Calculations on MgGeN2 in P3m1 with PBE yield a formation energy of -0.34 eV/atom.
Calculations on Ag4Zn2Si2S7O in P1 with r2SCAN yield a formation energy of -0.73 eV/atom.
With PBE+D3(BJ), we obtain for spinel Si2GeN4 (remark: doubtful: it includes the strain energy of another functional's geometry) a formation energy of -0.95 eV/atom.
Calculations on monoclinic ZrLi2O3 in C2/c with BLYP (remark: doubtful: it includes the strain energy of another functional's geometry) yield a formation energy of -2.97 eV/atom. Experimentally, ZrLi2O3 (C2/c) has a formation enthalpy of -1777 kJ/mol (298.15 K, isoperibol solution calorimetry).
With PET-OMat-S (machine-learned potential), we obtain for rhombohedral PbSiGe2 in R3m a formation energy of 0.24 eV/atom.
Calculations on 2H-WTe2 in P63/mmc with rev-vdW-DF2 yield a formation energy of -0.02 eV/atom. Experiment gives WTe2 (Pmn21) a formation enthalpy of -38 kJ/mol (single crystal, 298.15 K, fluorine combustion calorimetry).
Calculations on rhombohedral NbTaLi2O6 in R3 with PBEsol (remark: doubtful: it includes the strain energy of another functional's geometry) yield a formation energy of -2.71 eV/atom.
Calculations on orthorhombic Ga2NbTi in Pmmm with rev-vdW-DF2 yield a formation energy of -0.38 eV/atom.
With PET-MAD-S 1.6 (machine-learned potential), we obtain for monoclinic GaAl5NP2As3 in Cm a formation energy of -0.57 eV/atom.
With LDA, we obtain for Heusler FeCo2Ge in Fm-3m (remark: doubtful: it includes the strain energy of another functional's geometry) a formation energy of -0.14 eV/atom. As measured, FeCo2Ge (Fm-3m) has a formation enthalpy of -0.12 eV per atom (give or take 0.022, at 298 K, by direct synthesis calorimetry).
With PBE, we obtain for tetragonal GeSiN2 in I-42d (remark: doubtful) a formation energy of -0.18 eV/atom.
Calculations on monoclinic Nb2Ta4CN5 in Pm with r2SCAN (remark: doubtful: it includes the strain energy of another functional's geometry) yield a formation energy of -1.23 eV/atom.